Computed values

DFT (PBE) run on In6TeSSe4, freestanding sheet, +1.6% uniaxial strain in its plane, at right angles to a shortest lattice vector (remark: doubtful) finished: EA = 4.47 eV
DFT-LDA run on InGa3Al4N8 (indium gallium aluminum nitride) [Cm] (remark: doubtful: it includes the strain energy of another functional's geometry) finished: enthalpy of formation = -1.17 eV atom⁻¹
PBE0@PBE run on CdZn3S2Te2 [Cmm2], +1.5% uniaxial strain along [001], other dimensions held finished: calculated Eg^dir = 2.157 eV
Stillinger-Weber (force field) run on Cd6S5Se [P3m1], -0.8% biaxial strain in the (10-10) plane finished: energy relative to the unstrained structure = 1.319 meV per atom, mean in-plane stress σ∥ (positive = tensile) = -1.050 GPa
PBEsol+SOC run on CdO [Fm-3m], on the lattice of CaO (remark: doubtful) finished: average DOS within approximately ±0.2 eV of the Fermi level = 0.056 states/eV per atom
vdW-DF-C09 run on tantalum(IV) sulfide, freestanding sheet finished: average DOS within approximately ±0.4 eV of the Fermi level = 0.438 states/eV per atom, highest zone-center phonon frequency of the computed cell = 372.9 cm⁻¹
DFT (PBEsol) run on zinc(II) selenide [R3m], +1.5% biaxial strain in the (0001) plane finished: hole conductivity effective mass (directional harmonic mean) = 0.223 m_0, energy relative to the unstrained structure = 3.726 meV per atom, mean in-plane stress σ∥ (positive = tensile) = 1.873 GPa [measured: unstrained ZnSe (F-43m): hole mass 0.6 m_e (density-of-states)]
DFT (PBE) run on Mn2GaAlSn2 [P4mm], spins alternating (110) planes finished: net magnetic moment μ = 0.00 μB per atom
PET-OMAD-S+D3(BJ) (machine-learned potential) run on lanthanum yttriate [P3m1], +1% uniaxial strain along [11-20] finished: average volume per atom = 14.6 Å³ per atom
DFT (PBE) run on CaMn2O4 (calcium manganese oxide) [C2/c] finished: largest on-site spin moment = 3.362 Bohr magnetons [measured: CaMn2O4 (orthorhombic, Pbcm): ordered moment 3.6 μB (for Mn, 4.2 K)]
PET-OMat-S (machine-learned potential) run on HfCoNiSi2 (hafnium cobalt nickel silicide) [Cmme] finished: frequency of the lowest Γ-point optical mode (negative values denote imaginary frequencies) = 86.16 cm⁻¹
PET-OMAD-S (machine-learned potential) run on ordered MgS0.8Se0.2 [I-4m2] finished: average volume per atom = 23.2 Å³ per atom
DFT (PBEsol) run on Hf2ZrTiO8 [Pm], -2.4% biaxial strain in the (001) plane, other dimensions held finished: hole conductivity effective mass (directional harmonic mean) = 1.718 m_0, energy relative to the unstrained structure = 16.43 meV per atom, mean in-plane stress σ∥ (positive = tensile) = -10.25 GPa
rev-vdW-DF2 run on MoTiSe3Te [P2_1/m], -0.5% uniaxial strain along [100] finished: unit cell dimension a = 6.179 angstrom, lattice constant b = 3.447 angstrom, density = 6.328 g/cm3, avg. NN distance rNN = 2.582 angstrom, min. Se–1NN distance = 2.518 angstrom, distance from Se to its farthest first-shell neighbor = 2.574 angstrom
DFT (PBEsol) run on NbRu4MoC6 [P-6m2], +4.5% uniaxial strain along [0001] finished: mean lateral strain ε_lat = -1.114 %
DFT (PBEsol) run on bismuth oxyselenide [I4/mmm] (remark: without LO-TO splitting) finished: highest-frequency Γ mode without LO–TO splitting = 433 cm⁻¹
r2SCAN meta-GGA run on AuCu4Al5 intermetallic [C2/m] finished: average DOS within approximately ±0.2 eV of the Fermi level = 0.202 states/eV per atom
DFT (PBEsol) run on MnCoPtNi intermetallic [Imma], -2% biaxial strain in the (001) plane finished: average DOS within approximately ±0.2 eV of the Fermi level = 1.224 states/eV per atom, DOS spin polarization near EF = 0.44 %, largest on-site spin moment = 2.882 Bohr magnetons, energy relative to the unstrained structure = 15.01 meV per atom, mean in-plane stress σ∥ (positive = tensile) = -9.476 GPa
DFT (PBEsol) run on CaAgZn intermetallic [C2/m] finished: average volume per atom = 21.2 Å³ per atom
PET-OMat-S (machine-learned potential) run on WC-type niobium mononitride [P-6m2] finished: bulk modulus K = 316 GPa [measured: NbN (hexagonal epsilon, P63/mmc): bulk modulus 373 GPa (ceramic, 300 K, ultrasonic measurements)]
DFT-LDA run on ordered Hf0.5Zr0.5Cl3 [P312], at 1.5 GPa finished: average DOS within approximately ±0.2 eV of the Fermi level = 0.659 states/eV per atom
HSE06@PBE run on Ba2ZrPbO6 (barium zirconium lead oxide) [P4/mmm] finished: calculated Eg^dir = 2.328 eV
PET-OMAD-S (machine-learned potential) run on indium(III) antimonide [P4/nmm] (remark: doubtful: it includes the strain energy of another functional's geometry) finished: enthalpy of formation = 0.10 eV atom⁻¹ [measured: InSb (F-43m): formation enthalpy -30.5 kJ/mol (298.15 K)]
DFT-LDA run on ZnSnO2 (zinc tin oxide) [P4mm] finished: calculated energy gap = 1.43 eV
DFT (PBE) run on Ga2CS [R3m] finished: bulk modulus K = 75 GPa
DFT (PBE) run on ScInAl2N4 (scandium indium aluminum nitride) [Ama2] finished: hole conductivity effective mass (directional harmonic mean) = 1.693 m_0, ΔE vs. I-4 order = 23.26 meV per atom
SevenNet-l3i5 (machine-learned potential) run on La5YO9 (lanthanum yttrium oxide) [P3m1] finished: average volume per atom = 16.2 Å³ per atom
SCAN run on Co5Pd [R32], -1% uniaxial strain along [1-100] finished: net magnetic moment μ = 1.56 μB per atom
PET-OMAD-S (machine-learned potential) run on Ge4SSe2Te [Pm] (remark: doubtful: it includes the strain energy of another functional's geometry) finished: enthalpy of formation = -0.18 eV atom⁻¹
rev-vdW-DF2 run on zinc(II) oxide [P4/nmm] finished: density = 4.902 g/cm3, avg. NN distance rNN = 2.013 angstrom, unit cell dimension a = 3.985 angstrom, lattice constant c = 3.472 angstrom, mean bond length between the Zn site and its 4 nearest neighbours = 2.013 angstrom [measured: ZnO (zincite, P63mc): density 5.6 g/cm³]
SCAN run on AlB3P4 [Pmm2], at 1 GPa finished: calculated energy gap = 0.00 eV
HSE06@PBE run on Sr2H2ClBr [P4mm], +0.8% uniaxial strain along [100] finished: calculated energy gap = 5.04 eV